Simulation summary

* rock-salt tin telluride (Fm-3m), +1.6% uniaxial strain along [110]: PBEsol volume 31.3 Å³ per atom [experiment: unstrained SnTe (Fm-3m): volume = 31.45 Å³/atom (diffraction)]
* Al1 Cu1 Ni1 (F-43m), on the lattice of PtCuAl: r2SCAN calculated band gap 0.00 eV
* Co3 Ru1 Si8 (C2/m), at 3 GPa: PBE density of states within about 0.4 eV of the Fermi level 0.422 states/eV per atom
* Cl1 F1 Li2 (P4/mmm), +3% uniaxial strain along [100]: HSE06@PBE calculated smallest direct gap 7.901 eV
* alpha-lithium oxide: PBE0@PBE calculated smallest direct gap 7.587 eV
* Ca1 O6 Sr1 Zr2 (P4/mmm): SevenNet-l3i5 (machine-learned potential) energy of formation -3.12 eV per atom
* N1 Zr2 (P42/mnm): MACE-MPA-0 (machine-learned potential) energy of formation -1.26 eV per atom
* F4 Pb1 Sr1 (R-3m): HSE06@PBE calculated smallest direct gap 6.332 eV
* Mo1 Ta1 Te4 (P-6m2): LDA (VWN) calculated band gap 0.00 eV
* Co1 Fe1 Ni4 Pt2 (Pmmm), +1.6% biaxial strain in the (001) plane: EAM (force field) energy relative to the unstrained cell 2.417 meV/atom, mean in-plane stress, positive in tension 1.956 GPa
* Nb3WO8 (Cmmm), +1.5% biaxial strain in the (100) plane: SCAN density of states within about 0.4 eV of the Fermi level 0.412 states/eV per atom
* As3 Ca2 In3 (P4mm): PBEsol density of states within about 0.2 eV of the Fermi level 0.283 states/eV per atom
* Hf3 O8 Zr1 (C2/m), -2% biaxial strain in the (001) plane: LDA volume 12.0 Å³ per atom
* Ta2 W3 (Fmmm): PBEsol density of states within about 0.2 eV of the Fermi level 0.565 states/eV per atom
* zirconium disulfide, 2D slab, +0.75% uniaxial strain along a shortest lattice vector: WC energy relative to the unstrained cell 0.532 meV/atom, uniaxial stress, positive in tension 0.580 N/m
* Au1 Ca1 Ge1 (P-62m): PET-OMAD-S (machine-learned potential) energy of formation -0.65 eV per atom
* C2 Si1 Sn1 (P3m1): SevenNet-l3i5 (machine-learned potential) (remark: without LO-TO splitting) top optical phonon 858 cm⁻¹
* B2 cesium chloride, -1.5% biaxial strain in the (001) plane: AM05 energy relative to the unstrained cell 2.014 meV/atom, mean in-plane stress, positive in tension -0.636 GPa
* α-quartz silica (P3221): PBEsol volume 12.9 Å³ per atom [experiment: volume = 12.58 Å³/atom (diffraction)]
* Co1 Ni1 Si2 (Pmn21), -1% biaxial strain in the (001) plane: LDA calculated band gap 0.00 eV
* Cu1 Mn5 Se6 (R-3): PBE (remark: not the ground state; doubtful) lattice constant c 17.64 Å
* Ga1 In1 Se2 (I222), -1% biaxial strain in the (001) plane: PET-MAD-S 1.6 (machine-learned potential) energy relative to the unstrained cell 1.044 meV/atom, mean in-plane stress, positive in tension -0.668 GPa
* Nb4 O5 S5 (P-1): PBE (remark: doubtful) density of states within about 0.4 eV of the Fermi level 0.258 states/eV per atom
* Al1 Co4 W1 (F-43m): r2SCAN (remark: doubtful: it includes the strain energy of another functional's geometry) energy of formation 0.05 eV per atom
* ZrTiGe2 (Pmma), +2% biaxial strain in the (001) plane: MACE-MPA-0 (machine-learned potential) volume 18.1 Å³ per atom
* RuCu2Al (Fm-3m): PBEsol lowest optical phonon at the zone centre (negative if imaginary) 185.3 cm⁻¹
* GaAl2AsSb2 (P3m1): AM05 energy of formation -0.16 eV per atom
* In1 O4 Sc1 Zn1 (R3m): PBEsol hole mass (harmonic mean over directions) 1.814 m_e
* Ba2 F9 In1 Mn1 (P21): r2SCAN net moment 0.38 μB per atom
* γ-TaNO, -1.6% uniaxial strain along [001]: PBEsol volume 13.3 Å³ per atom [experiment: unstrained TaNO (C2/m): volume = 13.51 Å³/atom (diffraction)]
* C6 Ti5 V1 (C2/m): LDA density of states within about 0.4 eV of the Fermi level 0.250 states/eV per atom
* Ge2 Pb1 Ta1 (Pmm2): r2SCAN mean Fermi velocity 4.041 10⁵ m/s